{"compound": "PbCdSe2", "space_group": "P4/mmm", "method": "PBEsol", "minimum optical phonon frequency ω_min at the Γ point (imaginary modes negative) [cm-1]": 29.62}
{"compound": "LuGaAl2O6", "space_group": "R3", "system": "+2.4% biaxial strain in the (10-10) plane", "method": "PBE+D3", "me* [m_e]": 0.35}
{"compound": "Ba2TiTaO6", "space_group": "Fm-3m", "method": "MACE-MPA-0 (machine-learned potential)", "G_VRH [GPa]": 86.86, "modulus of elasticity (Hill average) [GPa]": 219.2, "Voigt-Reuss-Hill Poisson ratio ν_VRH": 0.262, "polycrystalline longitudinal sound velocity [km/s]": 6.100, "S-wave velocity of the polycrystalline material [km/s]": 3.464, "θD from elastic constants [K]": 478.6}
{"compound": "Na4SiGeO6", "space_group": "Cm", "method": "PET-OMat-S (machine-learned potential)", "V/N [Å³ per atom]": 14}
{"compound": "SiO2 (silica)", "space_group": "P6_222", "system": "ε_biax = +1.5% in the (10-10) plane, all other strains zero", "method": "non-SCC DFTB (tight binding)", "elastic strain energy [meV/atom]": 6.123, "mean in-plane stress σ∥ (positive = tensile) [GPa]": 4.897}
{"compound": "TiO2", "space_group": "R32", "method": "PBE", "minimum optical phonon frequency ω_min at the Γ point (imaginary modes negative) [cm-1]": 58.93, "⟨ε∞⟩": 3.066, "direction-averaged n(0)": 1.751, "birefringence (ne − no)": 0.088, "observed": "TiO2 (anatase, I41/amd): refractive index 2.55 (in air); TiO2 (rutile, P42/mnm): electronic permittivity 7.37 (weighted mean over directions), size of the birefringence 0.287 (at 589 nm)"}
{"compound": "AlB2-type yttrium diboride", "space_group": "P6/mmm", "system": "-3% [11-20] uniaxial strain", "method": "r2SCAN", "V/N [Å³ per atom]": 12, "observed": "unstrained YB2 (P6/mmm): volume 11.98 Å³/atom (diffraction)"}
{"compound": "ZrNbTi2O8", "space_group": "C222", "method": "PBE", "net magnetic moment μ [μB/atom]": 0.1}